Calculated properties

HSEsol run on MgCdGe2As4 [I-4] finished: formation energy per atom = -0.24 eV/atom
r²SCAN run on Be35WSe36 [P3m1] finished: density ρ = 4.42 g/cm3, energy above the lowest-energy combination of other phases = 77 meV per atom, crystal binding energy relative to isolated atoms = 4.07 eV/atom
r2SCAN+rVV10 run on orthorhombic MgAuZn [Pnma] finished: G = 17 GPa, Young's modulus = 47 GPa
r²SCAN run on tetragonal Zr₄MoZn₃ [P4/mmm] finished: V/N = 18.5 Å^3/atom
r²SCAN run on YAP (YAlO₃) finished: electronic contribution to the dielectric constant from r2SCAN = 3.85 [expt.: electronic permittivity 3.677 (orthorhombic distorted perovskite (Pbnm), single crystal, along a, 300 K, spectroscopic ellipsometry)]
r²SCAN run on triclinic HfTiO₄ [P1̄] finished: magnetization M = 0.00 μB per atom
r²SCAN run on PuNi3-type YNi₃ finished: V/N = 14.1 Å^3/atom [expt.: volume 14.57 Å³/atom (diffraction)]
r2SCAN+rVV10 run on TaAl15Sb12As4 [R3m] finished: magnetization M = 0.00 μB per atom
r²SCAN run on rhombohedral Y₂Ni₁₅Cu₂ [R3̄m] finished: largest atomic magnetic moment = 0.57 Bohr magnetons, μ0M = 0.34 T, magnitude of the spin polarization at the Fermi level = 71 %, energy advantage of parallel spin alignment over the best alternative arrangement = 27 meV per magnetic atom
r2SCAN+rVV10 run on monoclinic La₂Sc₃Ga₄ [P2₁/c] finished: computed energy band gap = 0.00 eV
r2SCAN+rVV10 run on Hg8Cd7MoTe8S8 [P1] finished: largest atomic magnetic moment = 2.37 Bohr magnetons, μ0M = 0.00 T, energy advantage of parallel spin alignment over the best alternative arrangement = -5 meV per magnetic atom
r2SCAN+rVV10 run on hexagonal BiInO₂ [P6₃/mmc], neutral V_Bi defect finished: M_tot(with vacancy) − M_tot(pristine) = 0.00 Bohr magnetons
HSE run on rhombohedral BaSr₂(PO₄)₂ [R3̄m] finished: computed energy band gap = 7.33 eV
r2SCAN+D3 run on orthorhombic BN [Fmm2] finished: layer exfoliation energy = 21.5 meV/Å²
r²SCAN run on anti-Th3P4-type Nd₄Bi₃ finished: formation energy per atom = -1.03 eV/atom
HSE run on orthorhombic CdAlSbTe [Pmn2₁] finished: computed minimum direct band gap = 1.84 eV, computed Eg (with SOC) = 1.61 eV
r²SCAN run on rhombohedral Zr₃O [R32] finished: r2SCAN full-QHA average linear CTE at 300 K = 7.3 ppm/°C, absolute ratio of negative- to positive-Grüneisen mode contributions to thermal expansion at 300 K, calculated with r²SCAN = 0.00 %
r2SCAN+rVV10 run on trigonal K₂SeO₃ [P3̄], (011̄2)-oriented surface finished: surface energy σ = 0.41 J/m²
a hydrogen-like model (on r2SCAN's band mass) run on orthorhombic Ru₂Si₃, Hᵢ defect (remark: a hydrogen-like estimate) finished: donor ionization energy = 0.00 eV, depth ΔE of the deepest defect level from the closer of Ec and Ev = 0.00 eV
r²SCAN run on trigonal Ca₃Ga₃SbSi₂O₁₄ [P321] finished: computed energy band gap = 4.42 eV
r²SCAN run on tetragonal YF₂ [I4/mmm] finished: V/N = 13.9 Å^3/atom
r2SCAN+rVV10 run on CaGeF6 [R-3] finished: formation energy per atom = -3.34 eV/atom
r²SCAN run on triclinic Pb₂HgO₂(SO₄) [P1̄] finished: G = 13 GPa, Young's modulus = 34 GPa
r2SCAN+rVV10 run on monoclinic SiSeS [P2₁/c] finished: formation energy per atom = -0.63 eV/atom
the study of adsorption in HSE06 (starting from r2SCAN+rVV10's structures) run on rhombohedral BiGeTe₃ [R3̄], (0001)-oriented surface, slab: large finished: CO adsorption energy (HSE06) = 0.00 eV
r²SCAN run on tetragonal Mn₅In₂Si [I4/mmm], (114)-oriented surface, slab: large finished: N₂ adsorption energy (r2SCAN) = -0.45 eV
r²SCAN run on orthorhombic YCrO₃, neutral V_Cr defect finished: M_tot(with vacancy) − M_tot(pristine) = 0.10 Bohr magnetons
r²SCAN run on orthorhombic Mn₃Co₃Ga₂ [Pmmm] finished: elongation of the equilibrium crystal habit = 1.02, flatness of the equilibrium crystal shape = 1.05, area-averaged γ of the equilibrium crystal shape (ECS) = 1.756 J/m², energy of formation of a 5 nm nanocrystal = -0.028 eV/atom, Wulff shape sphericity Ψ = 0.93
r²SCAN run on monoclinic Pd₁₆B₃ [C2/c], (110)-oriented surface finished: surface energy σ = 1.73 J/m²
r²SCAN run on rhombohedral Sc₄ZnAl₃ [R3̄m] finished: computed energy band gap = 0.00 eV
r²SCAN run on tetragonal Y₄Sn₂C [I4/mmm] finished: density ρ = 5.49 g/cm3, energy above the lowest-energy combination of other phases = -14 meV per atom, crystal binding energy relative to isolated atoms = 5.21 eV/atom, DOS at EF = 0.06 per eV per atom
GGA-PBEsol run on rhombohedral Sc₂AsSe [R3̄m] finished: incompressibility = 90 GPa